First-principles data

Calculations on Ru3Ti2Y (P4/mmm) with r²SCAN yield a volume per atom of 16.1 Å3/atom.
With CHGNet 0.3.0 (machine-learned potential), we obtain for Pd8Co4Fe (C2/m) (under 8 GPa) a volume per atom of 13.4 Å3/atom.
With PET-OMat-S (machine-learned potential), we obtain for W2Pt4Ni3 (C2/m) (+2.4% uniaxial strain along [100]) a volume per atom of 14.1 Å3/atom.
With r²SCAN, we obtain for Mg4CaBaP4 (Cmmm) a volume per atom of 22.8 Å3/atom.
With PET-OMAD-S+D3(BJ) (machine-learned potential), we obtain for C9H5N (P-1) (ε_biax = -0.75% in the (001) plane) a volume per atom of 10.3 Å3/atom. When unstrained C9H5N (P-1) is measured, the volume is 11.57 Å³/atom (173 K, diffraction).
With r²SCAN, we obtain for TaW5Nb4 (P4/mmm) a volume per atom of 16.8 Å3/atom.
With vdW-DF3-opt2, we obtain for AuWZr2 (P4/mmm) a volume per atom of 19.0 Å3/atom.
With MS-B86bl, we obtain for GaCuMg2Se4 (I-4) a volume per atom of 24.6 Å3/atom.
Calculations on KNp2S6 (Immm) with SevenNet-l3i5 (machine-learned potential) yield a volume per atom of 24.0 Å3/atom.
With HSE, we obtain for EuC2 (C2/c) a volume per atom of 18.5 Å3/atom.
With HSE, we obtain for Al4RhCoIr (Amm2) (ε_biax = -2% in the (001) plane) a volume per atom of 13.6 Å3/atom.
With GGA-PBEsol, we obtain for AlCu2Rh2Ti3 (Pmm2) (ε_biax = +2.4% in the (001) plane) a volume per atom of 14.5 Å3/atom.
Calculations on Ni2Y2O7 (Fd-3m) with HISS yield a volume per atom of 10.4 Å3/atom.
With SevenNet-0 (machine-learned potential), we obtain for RuInO3 (Pnma) a volume per atom of 11.6 Å3/atom.
Calculations on AlCu2Nb (P63/mmc) with r²SCAN yield a volume per atom of 14.2 Å3/atom.
Calculations on Sc8Fe3RuPd4 (I4/mmm) (+0.5% uniaxial strain along [001]) with PET-OMat-S (machine-learned potential) yield a volume per atom of 16.8 Å3/atom.